First-principles data

| compound | symmetry | lab value | functional | Cr spin magnetic moment m_s [Bohr magnetons] |
|---|---|---|---|---|
| Cr2GaC | P63/mmc | - | BLYP | 0.81 |
| HgCr2Se4 | Fd-3m | ordered moment 3 μB (for Cr, 2 K, saturation magnetization per Cr ion) | revTPSS | 2.83 |
| Cr2N | P-31m | - | DFT-HSE06 | 2.70 |
| orthorhombic Cr7C3 | - | - | OFR2 | 0.00 |
| CrSi | P213 | - | HSE06+D3 | 2.82 |
| hexagonal CrH | P63/mmc | - | rVV10 | 0.00 |
| rhombohedral CrBr3 | - | ordered moment 2.74 μB (for Cr, extrapolated to 0 K, by neutron diffraction, on a powder) | optB86b-vdW | 2.80 |
| spinel ZnCr2O4 | - | - | DFT-HSE06 | 2.45 |